* 4H-tin disulfide: r2SCAN+D3(BJ) lowest zone-center optical phonon frequency (negative if imaginary) 26.38 cm⁻¹, mean κ$_{lat}$ (T = 300 K) 10.89 W m⁻¹ K⁻¹, phonon thermal conductivity κ$_{ph}$ in the plane normal to c at 300 K 15.35 W m⁻¹ K⁻¹, c-axis phonon thermal conductivity κ$_{ph}$ at T = 300 K 1.966 W m⁻¹ K⁻¹, average lattice thermal conductivity of the isotopically pure crystal at 300 K 11.13 W m⁻¹ K⁻¹; vs expt.: SnS2 (P-3m1): thermal conductivity 3.45 W/(m K) (nanostructure, 16 nm, in the basal plane, 295 K, microfabricated thermoelectric measurement platform)